First-principles data

compound; symmetry; case; measured; functional; result
Hf4CN3; Pmmm, orthorhombic; [001] axis strained uniaxially by +2.4%; -; GGA-PBE; "lattice parameter a 3.206 Å; b lattice parameter 4.538 Å; unit cell dimension c 6.618 Å; density 13.25 g/cm3; average nearest-neighbour interatomic distance 2.269 Å; shortest Hf–neighbor distance in the first coordination shell 2.269 Å"
Pb2SiSe4; P21/c, monoclinic; [001] axis strained uniaxially by +3%; Pb2SiSe4 (P21/c): a = 8.567, b = 7.074, c = 13.616 Å (diffraction, on the paper's own axes); r²SCAN; "lattice parameter a 8.570 Å; b lattice parameter 7.255 Å; unit cell dimension c 14.24 Å; density 5.970 g/cm3; average nearest-neighbour interatomic distance 2.460 Å; shortest Se–neighbor distance in the first coordination shell 2.272 Å"
SnGe3SSe3; Pm; -; -; rev-vdW-DF2; "lattice parameter a 4.426 Å; b lattice parameter 3.904 Å; unit cell dimension c 11.05 Å; density 5.268 g/cm3; average nearest-neighbour interatomic distance 2.561 Å; β (conventional cell) 90.05 deg"
Ti3NiSi4; Pm, monoclinic; -4.5% equibiaxial strain in (100); -; GGA-PBEsol; "lattice parameter a 5.097 Å; b lattice parameter 3.699 Å; unit cell dimension c 5.633 Å; density 5.033 g/cm3; average nearest-neighbour interatomic distance 2.399 Å; shortest Si–neighbor distance in the first coordination shell 2.238 Å"